formula & symmetry & case & method & result & measured \\
\hline
YLuO$_{3}$ & R3c & - & PBEsol & lattice constant a 5.683 Å; lattice constant c 14.82 Å; density 7.494 g/cm³; mean distance to the nearest neighbour 2.183 Å; shortest distance from Lu to its first shell of neighbours 2.172 Å; longest distance from Lu to its first shell of neighbours 2.286 Å & - \\
In4AlAs5 & R3m & +4.5% shear strain between [0001] and [1-100] & r²SCAN & energy relative to the unstrained cell 4.606 meV/atom; shear stress 1.186 GPa & - \\
SnPtS$_{2}$Se$_{2}$ & P2/m & - & PBE+D3(BJ) & lattice constant a 5.420 Å; lattice constant b 3.734 Å; lattice constant c 6.404 Å; density 6.866 g/cm³; mean distance to the nearest neighbour 2.478 Å; β of the conventional cell 91.10 ° & - \\
t-selenium & - & under biaxial strain of -0.5% in the (0001) plane & r2SCAN+D3(BJ) & volume 26.8 Å³ per atom & unstrained Se (P3221): volume 27.10 Å³/atom (diffraction) \\